Calculated properties

Calculations on AlGaV2Se8 [C2, #5] ((001) biaxial strain, ε = -0.75%) with PBE (remark: doubtful: the gap is so narrow that the bands may be crossed or inverted) yield a calculated bandgap energy of 0.1 eV.

With PBEsol, we obtain for BaHfC2 [R3m] an average volume per atom of 21 Å^3/atom.

With LDA, we obtain for Sn2SiO2 [I-4m2, #119] an average volume per atom of 18 Å^3/atom.

Calculations on W4GeC3 [P-43m, #215] with MACE-MPA-0 (machine-learned potential) yield a ΔEf of 0.6 eV per atom.

Calculations on Ba2Ta2O7 [Fd-3m] with MACE-MPA-0+D3(BJ) (machine-learned potential) yield a lowest zone-centre optic mode frequency (negative when imaginary) of -92.11 cm^-1.

With r2SCAN, we obtain for WNb2C3 [P-3m1, #164] (+2% biaxial strain parallel to (0001), zero out-of-plane strain) a DOS near EF (about ±0.2 eV) of 0.412 states/eV per atom.

With PBE+U, we obtain for Zn2V3FeO8 [C2/m] an average volume per atom of 11 Å^3/atom.

Calculations on hexagonal BN (pressure: 3 GPa) with r2SCAN (remark: doubtful) yield a directionally averaged hole effective mass (harmonic mean) of 0.933 m_e.

With LDA, we obtain for ZnMnSSe [R3m, #160] (remark: not the ground state) a DOS near EF (about ±0.2 eV) of 0.595 states/eV per atom, a mean Fermi speed of 2.962 10⁵ m/s, a spin polarization near the Fermi level of -15.51 % and a largest atomic spin magnetic moment of 3.972 μB.

With WC, we obtain for In4Ga3As7 [R3m, #160] (ordering with R3m symmetry, 29% of pairs unlike) (remark: doubtful: it includes the strain energy of another functional's geometry) a ΔEf of -0.2 eV per atom.

With LDA, we obtain for a sheet of PbSnO2 an E_vac − E_CBM of 2.5 eV.

Calculations on KInSe2 [I-42d, #122] ((001) biaxial strain, ε = +2%) with PBE yield a directionally averaged hole effective mass (harmonic mean) of 0.612 m_e, an energy relative to the unstrained structure of 2.889 meV per atom and an avg. in-plane stress (+ = tension) of 0.687 GPa.

Calculations on B2NP [P3m1, #156] (pressure: 4 GPa) with r²SCAN+D3(BJ) yield a DOS near EF (about ±0.4 eV) of 0.213 states/eV per atom.

With PET-OMat-S (machine-learned potential), we obtain for B4N3P [Cm, #8] ((001) biaxial strain, ε = +0.75%) an average volume per atom of 7 Å^3/atom.

With PBEsol, we obtain for NaCoZr2F11 [C2/m] (+1% uniaxial strain along [010]) a distance from fluorine to the furthest atom in its first coordination sphere of 2.506 angstrom and an average strain perpendicular to the loading direction of -0.157 %.

Calculations on Li2MnF6 [P42/mnm, #136] ((001) biaxial strain, ε = -1.6%) with RPBE yield a calculated bandgap energy of 2.4 eV.

With PBE, we obtain for Si2Bi2O [I4/mmm, #139] (pressure: 1 GPa) a DOS near EF (about ±0.2 eV) of 0.357 states/eV per atom.

Calculations on Mg2Sc2AlGaO8 [Pm] (+1.6% uniaxial strain along [100]) with LDA yield an average volume per atom of 11 Å^3/atom.

Calculations on Si2GeSn [P3m1, #156] with RPBE yield a DOS near EF (about ±0.2 eV) of 0.191 states/eV per atom.

With PBEsol, we obtain for rock-salt InAs [Fm-3m, #225] (+1.6% biaxial strain parallel to (111), zero out-of-plane strain) (remark: without LO-TO splitting) a highest optical phonon frequency at Γ of 110 cm^-1. As measured, unstrained InAs (zinc blende, F-43m) has a highest zone-centre phonon of 218.7 cm⁻¹ (300 K, micro-Raman backscattering).

With r²SCAN+D3(BJ)-ATM, we obtain for YGa3O6 [R3, #146] ((0001) biaxial strain, ε = -2%) (remark: doubtful) a directionally averaged hole effective mass (harmonic mean) of 2.595 m_e.

With LDA, we obtain for Ti2CO [R-3m, #166] (+2% biaxial strain parallel to (11-20), zero out-of-plane strain) a DOS near EF (about ±0.2 eV) of 0.435 states/eV per atom.

Calculations on WSnSe4 [P-6m2, #187] with LDA (remark: doubtful: it includes the strain energy of another functional's geometry) yield a ΔEf of -0.2 eV per atom.

Calculations on Al3PAs2 [P3m1, #156] (sheared by +1.5% between the [11-20] and [0001] axes) with GW (G0W0@PBE) yield a calculated bandgap energy of 1.9 eV.

Calculations on Y2ScInN4 [Cm, #8] (-2.25% [100] uniaxial strain) with PBEsol yield a calculated bandgap energy of 0.9 eV.

With r2SCAN, we obtain for Pt2Si [Pnma, #62] a DOS near EF (about ±0.4 eV) of 0.148 states/eV per atom.

With GFN1-xTB (tight binding), we obtain for CuAu-ordered GaInP2 [P-4m2, #115] ((001) biaxial strain, ε = +2.4%) an energy relative to the unstrained structure of 7.832 meV per atom and an avg. in-plane stress (+ = tension) of 2.122 GPa.

Calculations on a freestanding sheet of WMoTe4 with PBE yield a calculated bandgap energy of 1.1 eV.

Calculations on GeTiO4 [P-4m2, #115] with SevenNet-l3i5 (machine-learned potential) yield an average volume per atom of 10 Å^3/atom.

With LDA, we obtain for BaMnPb2 [I4/mmm] an average volume per atom of 30 Å^3/atom.

With r2SCAN, we obtain for TaWAl [P-6m2, #187] a ΔEf of 0.2 eV per atom.

With GFN1-xTB (tight binding), we obtain for WMo3S8 [Cm, #8] (+1.5% [001] uniaxial strain) (remark: doubtful: it relaxed to a cell whose proportions differ from the given one's by over 8%) an average volume per atom of 18 Å^3/atom.